DFT-LDA predicts that Cu has a density of states within about 0.2 eV of the Fermi level of 0.289 states/eV per atom, a mean Fermi velocity of 11.10 10⁵ m/s, a shear modulus (Hill average) of 64.07 GPa, a Young's modulus (Hill average) of 172.7 GPa, a Poisson's ratio (Hill average) of 0.348 and a longitudinal speed of sound in a polycrystal of 5.322 km/s. In the lab, Cu (Fm-3m) shows a shear modulus of 48.3 GPa (fcc), a Young's modulus of 124 GPa (bulk), a Poisson's ratio of 0.33 (polycrystal, cast) and a longitudinal speed of sound of 5010 m/s, or 5.01 km/s (298 K, rolled).
optB88-vdW+U predicts that rutile VO2 (P42/mnm, no. 136) has a density of states within about 0.2 eV of the Fermi level of 0.610 states/eV per atom, a spin polarisation near the Fermi level of 100 % and a largest spin moment on one atom of 1.165 μB.
GGA-PBEsol gives W2MoN3 (P-6m2) (-3% uniaxial strain along [1-100]) a density of states within about 0.2 eV of the Fermi level of 0.527 states/eV per atom, an energy relative to the unstrained cell of 16.64 meV/atom and a uniaxial stress, positive in tension of -17.84 GPa.
GGA-PBEsol predicts that ZrS (P-6m2, no. 187) (fixed TiS cell) has a density of states within about 0.2 eV of the Fermi level of 0.177 states/eV per atom and a mean Fermi velocity of 2.898 10⁵ m/s.
GGA-PBEsol gives PbHgSeTe (R3m, no. 160) a density of states within about 0.2 eV of the Fermi level of 0.287 states/eV per atom and a mean Fermi velocity of 5.918 10⁵ m/s.
GGA-PBEsol gives ordered Ni3Ge0.5Si0.5 (P4/mmm, no. 123) (biaxial ε_∥ = +1%, (001) plane) (remark: doubtful: the average over energy may be far from the value at the Fermi level itself, and can even change the other way) a density of states within about 0.2 eV of the Fermi level of 0.464 states/eV per atom.
DFT-LDA predicts that Ni2CuAg (F-43m) (on the lattice of Ni2CuSn) has a density of states within about 0.2 eV of the Fermi level of 1.391 states/eV per atom, a mean Fermi velocity of 1.543 10⁵ m/s, a spin polarisation near the Fermi level of -40.48 % and a largest spin moment on one atom of 0.207 μB.
DFT-LDA gives 1T-PtSe2 (P-3m1) (+1.5% shear strain between [1-100] and [0001]) a density of states within about 0.2 eV of the Fermi level of 0.261 states/eV per atom.
DFT-LDA gives IrCo2 (P-3m1, no. 164) (biaxial ε_∥ = -0.8%, (0001) plane) a density of states within about 0.2 eV of the Fermi level of 0.994 states/eV per atom, a spin polarisation near the Fermi level of -14.81 % and a largest spin moment on one atom of 1.573 μB.
PW91 gives TiW (Pm-3m) a density of states within about 0.2 eV of the Fermi level of 1.688 states/eV per atom and a mean Fermi velocity of 4.425 10⁵ m/s.
vdW-DF-cx gives CuGaF4 (R-3m, no. 166) (fixed CuInF4 cell) (remark: doubtful) a density of states within about 0.2 eV of the Fermi level of 0.319 states/eV per atom.
WC gives fcc Mo a density of states within about 0.2 eV of the Fermi level of 1.250 states/eV per atom and a mean Fermi velocity of 5.510 10⁵ m/s.
r2SCAN meta-GGA gives SnMoTe4 (P-6m2) a density of states within about 0.2 eV of the Fermi level of 0.369 states/eV per atom.
r2SCAN meta-GGA gives cubic perovskite BaRuO3 (Pm-3m) (remark: doubtful) a density of states within about 0.2 eV of the Fermi level of 0.250 states/eV per atom and a largest spin moment on one atom of 1.308 μB.
DFT-LDA gives anti-rutile Ti2N a density of states within about 0.2 eV of the Fermi level of 0.476 states/eV per atom.
GGA-PBEsol gives TaSiC2 (P63mc, no. 186) a density of states within about 0.2 eV of the Fermi level of 0.357 states/eV per atom.
RPBE gives ordered Sn0.1Ge0.9 (Imm2, no. 44) (remark: doubtful) a density of states within about 0.2 eV of the Fermi level of 0.041 states/eV per atom.
GGA-PBE predicts that ordered Hf0.6Zr0.4N (Immm, no. 71) (biaxial ε_∥ = +1%, (100) plane) has a density of states within about 0.2 eV of the Fermi level of 0.312 states/eV per atom, an energy relative to the unstrained cell of 3.441 meV/atom and a mean in-plane stress, positive in tension of 4.855 GPa.
SCAN gives LaAgV2O6 (P4/mmm, no. 123) (at 8 GPa) a density of states within about 0.2 eV of the Fermi level of 0.230 states/eV per atom, a spin polarisation near the Fermi level of 98.75 % and a largest spin moment on one atom of 1.043 μB.
GGA-PBE predicts that CoAuC2 (Amm2) (remark: doubtful) has a density of states within about 0.2 eV of the Fermi level of 0.704 states/eV per atom.
GGA-PBE gives Ti2CN (Pmmn, no. 59) (+1.6% uniaxial strain parallel to [100]) a density of states within about 0.2 eV of the Fermi level of 0.287 states/eV per atom.
GGA-PBE predicts that Ni2InBi (Pmn21, no. 31) (+3.6% strain along the [010] axis, no transverse cell relaxation) has a density of states within about 0.2 eV of the Fermi level of 0.724 states/eV per atom, an energy relative to the unstrained cell of 7.365 meV/atom and a uniaxial stress, positive in tension of 3.337 GPa.
r2SCAN meta-GGA gives Ag2CuSn (P3m1) (at 20 GPa) a density of states within about 0.2 eV of the Fermi level of 0.280 states/eV per atom and a mean Fermi velocity of 9.827 10⁵ m/s.
WC gives MnFeCo4Ni2 (P3m1, no. 156) (biaxial ε_∥ = -1%, (0001) plane) a density of states within about 0.2 eV of the Fermi level of 1.133 states/eV per atom, a spin polarisation near the Fermi level of -27.90 % and a largest spin moment on one atom of 2.308 μB.
GGA-PBE gives In2Al2NSb3 (Pmm2) a density of states within about 0.2 eV of the Fermi level of 0.215 states/eV per atom.
GGA-PBE predicts that RhO2 (Fm-3m, no. 225) has a density of states within about 0.2 eV of the Fermi level of 0.460 states/eV per atom and a mean Fermi velocity of 4.585 10⁵ m/s.
WC predicts that L12 ScIr3 has a density of states within about 0.2 eV of the Fermi level of 1.012 states/eV per atom and a mean Fermi velocity of 4.063 10⁵ m/s.
r2SCAN meta-GGA predicts that GaBPAs (P3m1, no. 156) (biaxial ε_∥ = -0.8%, (0001) plane) has a density of states within about 0.2 eV of the Fermi level of 0.042 states/eV per atom, an energy relative to the unstrained cell of 1.664 meV/atom and a mean in-plane stress, positive in tension of -1.902 GPa.
revPBE+D3(BJ) predicts that Al (Fm-3m) has a density of states within about 0.2 eV of the Fermi level of 0.360 states/eV per atom, a mean Fermi velocity of 14.82 10⁵ m/s, a shear modulus (Hill average) of 48.51 GPa, a Young's modulus (Hill average) of 124.4 GPa, an elastic constant C11 of 152.5 GPa and an elastic constant C12 of 66.68 GPa. As measured, it has a shear modulus of 25.5 GPa (293 K, 99.99% purity), a Young's modulus of 69 GPa (wire), a C11 of 106.8 GPa (single crystal, 300 K) and a C12 of 61 GPa (fcc, single crystal, 298 K).
PW91 predicts that ordered W0.5Mo0.5IrCo2 (Amm2, no. 38) has a density of states within about 0.2 eV of the Fermi level of 0.775 states/eV per atom, a spin polarisation near the Fermi level of 9.40 % and a largest spin moment on one atom of 0.568 μB.
GGA-PBE gives ZrSi3N4 (R-3m, no. 166) a density of states within about 0.2 eV of the Fermi level of 0.203 states/eV per atom.
GGA-PBEsol gives Pd2InP (Pmn21, no. 31) a density of states within about 0.2 eV of the Fermi level of 0.273 states/eV per atom.